Calculations on La12Bi3PaO28 [C2/m] with r²SCANh yield a formation energy per atom of -3.17 eV atom⁻¹.
Calculations on InSiSe3 [R-3, No. 148] with HSE06+D3 yield a formation energy per atom of -0.60 eV atom⁻¹.
Calculations on cobalt hydrogencyanamide (CoC2N4H2) [Pnnm, No. 58] with r²SCAN+rVV10 yield a formation energy per atom of 0.03 eV atom⁻¹.
Calculations on Ba2InGaO5 [Imma] with r²SCAN yield a formation energy per atom of -2.47 eV atom⁻¹.
With r²SCAN+rVV10, we obtain for Rb2Cu2ZrTe4 [C222, No. 21] a formation energy per atom of -0.88 eV atom⁻¹.
Calculations on Sr2ScMoO6 [P21/c, No. 14] with r²SCAN yield a formation energy per atom of -3.10 eV atom⁻¹.
Calculations on Mg4MnO5 [Immm, No. 71] with HSE yield a formation energy per atom of -2.60 eV atom⁻¹.
With r²SCAN+rVV10, we obtain for cuprite cuprous oxide a formation energy per atom of -0.49 eV atom⁻¹. Experiment gives it a formation enthalpy of -168.6 kJ/mol (cuprite, 298 K).
Calculations on CaMn2O4 [Pbcm] with r²SCAN+U yield a formation energy per atom of -2.47 eV atom⁻¹.
Calculations on Ru4ZnP2 [Pnma, No. 62] with r²SCAN yield a formation energy per atom of -0.46 eV atom⁻¹.
Calculations on As2Te2S [R-3m, No. 166] with r²SCAN+rVV10 yield a formation energy per atom of -0.04 eV atom⁻¹.
With r²SCAN+rVV10, we obtain for P2S7 [P-1, No. 2] a formation energy per atom of -0.17 eV atom⁻¹.
With r²SCAN, we obtain for CrMnB3 [Cmcm, No. 63] (spin-restricted) a formation energy per atom of -0.27 eV atom⁻¹.
With r²SCAN+rVV10, we obtain for permingeatite (Cu3SbSe4) a formation energy per atom of -0.22 eV atom⁻¹. Experiment gives it a formation enthalpy of -178 kJ/mol (at 298 K, by electromotive force measurements).
With r²SCAN, we obtain for Zn3N4Te [Pmn21] a formation energy per atom of 0.13 eV atom⁻¹.
With r²SCAN+rVV10, we obtain for Y7ScO12 [C2/c, No. 15] a formation energy per atom of -3.91 eV atom⁻¹.